Computed values

Q: What does DFT (r2SCAN) give for NaMg3In2 (P4/mmm, #123)?
A: The volume is 23.8 Å³/atom.

Q: What does a learned potential, at 300 K with vibrations, on a structure that the potential relaxed and DFT didn't give for LaCo5P3 (Cmcm, #63)?
A: The volume at 300 K with vibrations by a learned potential is 13.19 Å³ per atom.

Q: What does r²SCAN+U give for nickel monofluoride (NiF) (Cmmm, #65)?
A: The volume is 11.1 Å³/atom.

Q: What does r²SCAN+U give for spinel ZFO?
A: The volume is 10.8 Å³/atom.
When ZnFe2O4 (Fd-3m) is measured, the volume is 10.74 Å³/atom (diffraction).

Task: estimate the r²SCAN+rVV10 result for Cd3AsBr3 (Pm).
Answer: density 4.92 g/cm³, energy above competing phases 51 meV/atom and cohesive energy 2.32 eV/atom

Task: estimate the DFT (r2SCAN) result for Na4Mg5Se5Cl4 (Pmmn, #59).
Answer: static dielectric constant 12.1

Q: What does DFT (r2SCAN) give for CdGeS3 (I-42d, #122)?
A: The calculated Kane energy of the transition across the least direct gap is 2.38 eV.

Task: estimate the DFT (r2SCAN) result for Be2BrF3 (P21, #4).
Answer: net magnetic moment 0.00 μB/atom

Q: What does r²SCAN, of the electrons alone, at long wavelengths give for ZnBe(SeCN)4 (P-4, #81)?
A: The refractive index is 1.733 and the birefringence is 0.193.

Task: estimate the DFT (r2SCAN) result for antifluorite magnesium plumbide.
Answer: volume 26.5 Å³/atom
Experiment gives it a volume of 26.62 Å³/atom (diffraction).

Q: What does r²SCAN+D4 give for antimony thiophosphate (SbPS4) (C2, #5)?
A: The net magnetic moment is 0.00 μB/atom.

Task: estimate the DFT (r2SCAN) result for Ta2CrRu (Fm-3m, #225).
Answer: net magnetic moment 0.00 μB/atom

Q: What does an optimally tuned hybrid (PBE-based) give for NaGeClF2 (P21/m, #11)?
A: The tuned share of exact exchange at short range is 41.6 % and the spread of the Wannier function that it's tuned on is 1.38 Å².

Q: What does DFT (LDA) give for stannic oxide (SnO2) (P2/m, #10)?
A: The calculated least direct gap is 1.51 eV.
When SnO2 (rutile, P42/mnm) is measured, the band gap is 3.5 eV.

Task: estimate the DFT (r2SCAN) result for CaCu4P2 (P42/mnm, #136).
Answer: shear modulus 61 GPa and Young's modulus 156 GPa

Q: What does DFT (r2SCAN) give for LiGa3Sb2Se2 (P-4m2)?
A: The hole mass in the heaviest direction is 1.29 mₑ, the holes' distance to the next band at their edge is 0.00 eV, the electrons' least distance to the next band, among the states near their edge is 1.29 eV, the holes' least distance to the next band, among the states near their edge is 0.00 eV and the greatest mass of either carrier in any direction is 1.29 mₑ.

Task: estimate the DFT (r2SCAN) result for Si12O23 (P21, #4).
Answer: formation energy -2.94 eV/atom

Task: estimate the DFT (r2SCAN) result for indium oxybromide (InOBr) (Pmmn, #59).
Answer: electronic permittivity 3.85

Task: estimate the DFT-PBE result for NbRuH6 (Fm-3m, #225).
Answer: largest atomic moment 0.56 μB, magnetisation 0.13 T, size of the spin polarisation at Fermi level 100 % and lead of parallel spins over the best other order 31 meV per magnetic atom

Q: What does DFT (r2SCAN) give for Cs2TlSbCl6 (Fm-3m, #225)?
A: The mean electron effective mass is 0.38 m_e.

Task: estimate the r²SCAN+U result for Bi7Ni2Fe3O18 (P3, #143).
Answer: volume 12.9 Å³/atom

Q: What does DFT (r2SCAN) give for LaAcF6 (Pm-3)?
A: The electronic permittivity is 2.94, the lowest optical vibration at Γ is 103 cm⁻¹ and the highest vibration at Γ, with the longitudinal shift is 512 cm⁻¹.

Q: What does r²SCAN+rVV10 give for CdZr(BO3)2 (P312, #149)?
A: The density is 4.85 g/cm³ and the cohesive energy is 6.42 eV/atom.

Q: What does DFT (r2SCAN) give for Sr4NiAg (Pmc21, #26)?
A: The density is 3.75 g/cm³, the energy above competing phases is 51 meV/atom, the cohesive energy is 2.51 eV/atom and the states at Fermi level is 0.73 per eV per atom.

Task: estimate the DFT (r2SCAN) result for potassium tetrasilicate (K2Si4O9) (C2, #5).
Answer: volume 16.0 Å³/atom
Experimentally, K2Si4O9 (P63/m) has a volume of 12.00 Å³/atom (diffraction).

Task: estimate the DFT (r2SCAN) result for BaTiS3 (Pnma).
Answer: volume 22.4 Å³/atom
Experiment gives BaTiS3 (P63/mmc) a volume of 22.92 Å³/atom (diffraction).

Q: What does r²SCAN+D4 give for Li4AlH3O2 (R-3m, #166)?
A: The energy above competing phases is 40 meV/atom.

Task: estimate the DFT (r2SCAN) result for Ra3Ga3NbSi2O14 (C2).
Answer: electronic permittivity 3.45, lowest optical vibration at Γ -47 cm⁻¹ and highest vibration at Γ, with the longitudinal shift 1022 cm⁻¹

Task: estimate the DFT (r2SCAN) result for CaAu6Ge2 (P4/mmm, #123).
Answer: width of the hyperbolic range of photon energy 0.00 eV, chroma C* 3, lightness L* 82, redness a* 2, yellowness b* 2 and least plasma energy over polarisations 5.23 eV

Task: estimate the r²SCAN, from the optical spectrum result for SrPo6Te2 (P4/nmm, #129).
Answer: plasma energy of the free electrons 7.41 eV

Q: What does DFT (r2SCAN) give for TcRu3B6 (P3m1)?
A: The volume is 9.4 Å³/atom.

Q: What does r²SCAN+rVV10 give for TlBS2 (R-3c)?
A: The net magnetic moment is 0.00 μB/atom.